Calculated properties

DFT-r2SCAN run on RaAgSF (space group P4/nmm, No. 129) finished: cell volume per atom = 22.4 Å3/atom
DFT-PBEsol run on Nb2MoO8 (space group Cmm2, No. 35), +3% biaxial strain in the (001) plane finished: cell volume per atom = 14.5 Å3/atom
SevenNet-0 (machine-learned potential) run on In4Al3PAs6 (space group R3m, No. 160) finished: cell volume per atom = 26.4 Å3/atom
HSE12s run on Au3Cd4 (space group I4/mmm) finished: cell volume per atom = 19.6 Å3/atom
PET-OMAD-S (machine-learned potential) run on nickel monosilicide (space group C2/m, No. 12) finished: cell volume per atom = 11.8 Å3/atom; vs measured: NiSi (Pnma): volume 12.10 Å³/atom (diffraction)
DFT-r2SCAN run on CrMoMn2Rh12 (space group I4/mmm) finished: cell volume per atom = 13.8 Å3/atom
DFT-PBEsol run on Sn5STe4 (space group R-3m, No. 166) finished: cell volume per atom = 29.4 Å3/atom
r2SCAN+D3(BJ) run on Bi3Se4 (space group R-3m), +2% uniaxial strain along [0001] finished: cell volume per atom = 29.4 Å3/atom; vs measured: unstrained Bi3Se4 (R-3m): volume 29.67 Å³/atom (diffraction)
DFT-PBEsol run on Pb5Se4Te (space group R3m, No. 160) finished: cell volume per atom = 37.8 Å3/atom
revTPSS run on SnGeSe4 (space group P-42c, No. 112) finished: cell volume per atom = 29.4 Å3/atom
DFT-r2SCAN run on NiPd5In4 (space group C2/m) finished: cell volume per atom = 18.6 Å3/atom
DFT-r2SCAN run on CsRbAg6Te4 (space group C2/m, No. 12), +1.6% uniaxial strain along [001] finished: cell volume per atom = 38.0 Å3/atom